Computed values

[HSE06] Ga₆O₃₂Ti₆Zn₁₁ [No. 166]: magnetic moment = 0.00 μB/atom
[r2SCAN] inverse trirutile Cr₂O₆W [No. 136]: magnetic moment = 0.00 μB/atom
[r2SCAN+rVV10] magnesium arsenide [No. 12]: magnetic moment = 0.00 μB/atom
[r2SCAN] Ti2GaAl [P4/mmm]: magnetic moment = 0.00 μB/atom
[r2SCAN+D4] Nb9C3P5SBr [P3m1]: magnetic moment = 0.00 μB/atom
[r2SCAN+rVV10] AlInLa₂O₆ [No. 36]: magnetic moment = 0.00 μB/atom
[r2SCAN+rVV10] InHf2GeTe2 [P-3m1]: magnetic moment = 0.00 μB/atom
[r2SCAN+rVV10] LaIr4Sn3Sb9 [R3]: magnetic moment = 0.00 μB/atom
[r2SCAN] CsPd₃S₄ [No. 191] (remark: the magnetic order is undecided): magnetic moment = 0.12 μB/atom
[r2SCAN] antiperovskite Fe₃NRh [No. 221]: magnetic moment = 1.92 μB/atom [expt.: saturation moment per atom 1.66 μB (powder, saturation magnetisation)]
[r2SCAN] CdGa₂P₄Si [No. 121]: magnetic moment = 0.00 μB/atom
[r2SCAN] CHf₃N [No. 160]: magnetic moment = 0.00 μB/atom